{"formula": "lutetium carbide (Lu3C2)", "sg": "P-3m1, No. 164", "case": "on the lattice of Sc3C2", "xc": "HSE06 hybrid DFT", "calculated band-gap energy [eV]": 0.0}
{"formula": "lead cadmium tin sulfide (Pb2CdSnS4)", "sg": "R3m, No. 160", "case": "on the lattice of Pb2CdSnSe4", "xc": "HSE06 hybrid DFT", "mean distance to the closest neighbouring atom [Å]": 2.793, "mean distance d_avg of the 6 nearest atoms from the S site [Å]": 3.026}
{"formula": "LuNi4Ga2Al intermetallic", "sg": "R-3m, No. 166", "case": "-1% biaxial strain in the (10-10) plane", "xc": "r2SCAN meta-GGA", "out-of-plane strain normal to (10-10) [%]": 0.922}
{"formula": "manganese silicide (Mn3Si4)", "sg": "I4/mmm, No. 139", "case": "spins ferromagnetic", "xc": "WC", "magnetization M [Bohr magnetons per atom]": 0.0}
{"formula": "Sr2PtAl intermetallic", "sg": "R3m, No. 160", "xc": "r2SCAN meta-GGA", "V/N [Å³ per atom]": 34}
{"formula": "lead cadmium fluoride (PbCdF4)", "sg": "P4/mmm, No. 123", "case": "at 5 GPa", "xc": "M06-HF", "calculated minimum direct energy gap [eV]": 12.32}
{"formula": "BaSbO3", "sg": "C2/m, No. 12", "xc": "SevenNet-l3i5 (machine-learned potential)", "V/N [Å³ per atom]": 16}
{"formula": "HgCu8 intermetallic", "sg": "I4/mmm, No. 139", "xc": "DFT (PBEsol)", "remark": "without LO-TO splitting", "maximum zone-center phonon frequency (no LO-TO splitting) [1/cm]": 232}
{"formula": "Ti6NiAl intermetallic", "sg": "Pm-3, No. 200", "xc": "PET-OMAD-S (machine-learned potential)", "V/N [Å³ per atom]": 15}
{"formula": "Cs2KRbMg2Cd2Sb4", "sg": "Fmm2, No. 42", "xc": "DFT (PBEsol)", "remark": "doubtful: the gap is so narrow that the bands may be inverted", "CBM effective mass [mₑ]": 0.14}
{"formula": "Y2Co2CSn2", "sg": "C2/m", "xc": "PET-OMat-S (machine-learned potential)", "V/N [Å³ per atom]": 19}
{"formula": "CaMg2Ru intermetallic", "sg": "Cmcm, No. 63", "xc": "DFT (PBEsol)", "V/N [Å³ per atom]": 22}
{"formula": "CrIr2Ni9", "sg": "P4/mmm", "case": "on the lattice of CrFe2Ni9", "xc": "DFT (PBEsol)", "near-Fermi-level density of states (DOS, window half-width ≈ 0.4 eV) [states/eV per atom]": 1.507, "spin polarization near E_F [%]": 12.16, "Voigt–Reuss–Hill shear modulus [GPa]": 134.2, "modulus of elasticity (Hill average) [GPa]": 352.7, "second-order elastic constant C11 [GPa]": 431.3, "second-order elastic constant C12 [GPa]": 268.3}
{"formula": "C3H5AuClN", "sg": "P2_1/m, No. 11", "xc": "MS-B86bl", "CBM effective mass [mₑ]": 2.39}
{"formula": "PuCo3 intermetallic", "sg": "R-3m, No. 166", "case": "+1.5% biaxial strain in the (0001) plane, other dimensions held", "xc": "DFT (PBEsol)", "remark": "doubtful", "calculated band-gap energy [eV]": 0.0}
{"formula": "lead tin oxide (PbSnO3)", "sg": "C2/m, No. 12", "case": "+1.5% biaxial strain in the (001) plane, other dimensions held", "observed": "unstrained PbSnO3 (Fd-3m): band gap = 2.8 eV (powder, UV-vis diffuse reflectance)", "xc": "HSE06 hybrid DFT", "remark": "doubtful: the k-points may have missed a band edge, or a crossing of bands", "calculated band-gap energy [eV]": 3.1}
{"formula": "Mo6RhPd intermetallic", "sg": "Pm-3, No. 200", "xc": "OFR2", "ΔH_f [eV per atom]": 0.0}
{"formula": "BiSbTe3", "sg": "Cc, No. 9", "xc": "MACE-MPA-0 (machine-learned potential)", "ΔH_f [eV per atom]": -0.1}
{"formula": "Sc3Hf2ZrRu3Ir3", "sg": "Imm2, No. 44", "case": "-0.75% biaxial strain in the (010) plane", "xc": "r2SCAN meta-GGA", "unit-cell edge length a [Å]": 4.535, "unit-cell edge length b [Å]": 13.79, "c [Å]": 6.401, "density [g cm⁻³]": 12.14, "mean distance to the closest neighbouring atom [Å]": 2.773, "min. Sc–1NN distance [Å]": 2.770}
{"formula": "PdPt6 intermetallic", "sg": "C2/m, No. 12", "xc": "PET-OMat-S (machine-learned potential)", "remark": "without LO-TO splitting", "maximum zone-center phonon frequency (no LO-TO splitting) [1/cm]": 191}
{"formula": "FeCo5Al4 intermetallic", "sg": "P4/mmm, No. 123", "case": "at 20 GPa", "xc": "mBEEF", "V/N [Å³ per atom]": 10}
{"formula": "Sr2TeSeV4O16", "sg": "C2/m, No. 12", "case": "+1.5% uniaxial strain along [100], other dimensions held", "xc": "DFT (PBEsol)", "remark": "doubtful", "directional harmonic mean hole mass ⟨1/m_h*⟩⁻¹ [mₑ]": 3.224}
{"formula": "Fe4Pd3Ni intermetallic", "sg": "I4/mmm, No. 139", "xc": "SevenNet-l3i5 (machine-learned potential)", "V/N [Å³ per atom]": 13}
{"formula": "Hf3Zr3PtNi intermetallic", "sg": "R3, No. 146", "xc": "r2SCAN+rVV10", "V/N [Å³ per atom]": 19}